Calculated properties

According to HLE17, the (0001) surface of SrAg2S2 in P-3m1 (20.7 Å film) (remark: doubtful: the run may have ended in a false, metastable or unconverged electronic or spin state) has an ionisation energy of 5.74 eV.
At the SOGGA level, CuPb₂ in Fm3̄m shows a V/N of 24.1 A^3/atom.
At the SCAN+rVV10 level, Au-site Ag (AgAu) (next to 2 Si) in Ba₂Au₃Si in Pmm2 (1/12 substitution) shows a density of states N(E) averaged over approximately EF ± 0.4 eV of 0.526 states/eV per atom.
According to HISS, a (112̄0)-oriented surface of CoOsF₆ in R3̄ (t_film = 7.8 Å) has a highest spin magnetic moment among all atomic sites of 2.724 μB.
According to rMS-RPBEl, a (010)-oriented surface of InAl₄PAs₄ in Cm (t_film = 8.1 Å) (remark: doubtful: it includes the strain energy of another functional's geometry) has a surface formation energy of 0.65 J/m^2.
At the DFT-PBEsol level, a neutral Li-on-Ta antisite defect (LiTa) in LiBa₄Ta₃O₁₂ in Im3̄m (40-atom supercell, referenced to the pure elements) (remark: doubtful) shows an E_f of 11.59 eV.
According to DFT-PBEsol, GdAl₂Si₂ in P3̄m1 has a lattice constant a of 4.174 Å and a c lattice constant of 6.566 Å. Experimentally, GdAl2Si2 (P-3m1) has a = 4.194, c = 6.651 Å (diffraction).
According to r2SCAN+SOC, Ge-site Ga (GaGe) (site 1 of 3) in MgLa₂Ir₃Ge₄ in C222 (1/12 substitution) has a density of states N(E) averaged over approximately EF ± 0.4 eV of 0.547 states/eV per atom.